First-principles data

* SnSc2MgO6, film with its surfaces parallel to the (10-10) planes, roughly 9 angstroms thick, using the ordered phase's crystallographic axes, outermost scandium atoms replaced by indium: GGA-PBEsol ionisation energy 5.9 eV
* Al2Si2O7 (P21/c), (010) surface, 4.7 Å film: N12-SX ionisation energy 8.6 eV
* TiZr2N(100) (#71), 8.2 Å slab: r²SCAN+SOC WF 2.8 eV
* Al4Ti2Hf (#139), lead atom occupying an aluminum lattice site (Pb_Al), 1/16 substitution: MACE-MPA-0 (machine-learned potential) substitutional energy 1.1 eV
* Pd3Rh2, film with its surfaces parallel to the (0001) planes, ~11 Å thick ({111} of the parent cubic lattice), outermost Rh replaced by Co: LDA WF 5.2 eV
* pyrite-type GeN2 (#205), phosphorus atom occupying a germanium lattice site (P_Ge), 1/8 substitution: MGGAC calculated widest band gap in the vicinity of the Fermi level 2.263 eV, calculated energy of the lowest unoccupied state relative to the highest occupied state 0.000 eV
* Ti2Zr4Ge3 (#38): r²SCAN average nearest-neighbor distance around Ti (CN = 11) 3.040 angstrom
* GaAl2As3 (P3m1), (11-20) surface, 4.0 Å film: HSE06@PBE calculated smallest direct gap 2.684 eV
* AuKSe (#63): HSE a-axis lattice constant 6.577 angstrom, b lattice parameter 8.129 angstrom, lattice parameter c 7.087 angstrom, calculated density 5.522 g cm⁻³, ⟨dNN⟩ 2.734 angstrom, shortest interatomic distance 2.432 angstrom [experiment: a = 6.494, b = 8.107, c = 6.672 Å (diffraction, on the paper's own axes)]
* Al2CuPt2Ti (#10), neutral missing aluminum atom (v_Al) (next to 2 Al, 2 Cu, 4 Pt and 2 Ti), 36-atom supercell, referenced to the pure elements: SOGGA (remark: doubtful: it includes the strain energy of another functional's geometry) formation energy 2.4 eV
* CuScBaSe3 (#11), bismuth atom occupying a selenium lattice site (Bi_Se) (next to 1 Cu and 2 Sc), 1/12 substitution: r²SCAN+rVV10 substitutional energy 3.5 eV
* Mg14AlSn (P312), neutral Mg vacancy (next to 1 Al, 10 Mg and 1 Sn), 48-atom cell, from the pure elements: BEEF-vdW (remark: doubtful: it includes the strain energy of another functional's geometry) formation energy 0.6 eV
* AlB2-type manganese diboride (#191), lithium atom occupying a manganese lattice site (Li_Mn), 1/8 substitution: HISS (remark: not the ground state) electronic density of states near the Fermi level (within about 0.4 eV) 0.178 states/eV per atom, spin polarisation of the electronic states near the Fermi level 44.87 %, net spin magnetic moment per cell 23 Bohr magnetons, largest single-site spin moment (m_max) 3.697 Bohr magnetons
* Ni5V(110) (#12), 12.5 Å slab: N12 WF 4.5 eV
* SnW2MoS8 (Pmm2), Ta substituting for W (site 1 of 2), 1 in 4: rVV10 substitutional energy -1.2 eV
* Cs2KMoBr6 (Fm-3m): revTPSS (remark: doubtful: it includes the strain energy of another functional's geometry) formation enthalpy -1.4 eV/atom
* NaCuF3 (Pnma): HSE a-axis lattice constant 5.903 angstrom, b lattice parameter 7.472 angstrom, lattice parameter c 5.455 angstrom, calculated density 3.963 g cm⁻³, ⟨dNN⟩ 1.984 angstrom, shortest interatomic distance 1.881 angstrom
* Zn2CaRb2Se4 (#12): r²SCAN me* 0.24 m_e
* Sn2AgYS4 (#10): GGA-PBEsol volume 22 Å^3/atom
* Heusler SnCo2Mn, germanium atom occupying a cobalt lattice site (Ge_Co), 1/16 substitution: PBEsol+DMFT long-time d-shell moment in the paramagnet (maximum over sites) 3.587 Bohr magnetons, max. instantaneous d moment 3.730 Bohr magnetons
* FeInB2O6 (#148), mercury atom occupying an indium lattice site (Hg_In), 1/7 substitution: r²SCAN+rVV10 (remark: not the ground state) substitutional energy 5.0 eV
* PdFeLa2O6 (#148), neutral iron on the lanthanum site (Fe_La), cell size N_atoms = 30: HSE (remark: not the ground state) electronic density of states near the Fermi level (within about 0.4 eV) 0.088 states/eV per atom, spin polarisation of the electronic states near the Fermi level -98.07 %, net spin magnetic moment per cell 17 Bohr magnetons, largest single-site spin moment (m_max) 4.097 Bohr magnetons
* SnSc3(111) (#221), 10.3 Å slab: PET-OMAD-S (machine-learned potential) surface energy 1.2 J m-2
* Cd6Mn (#63): GGA-PBEsol volume 20 Å^3/atom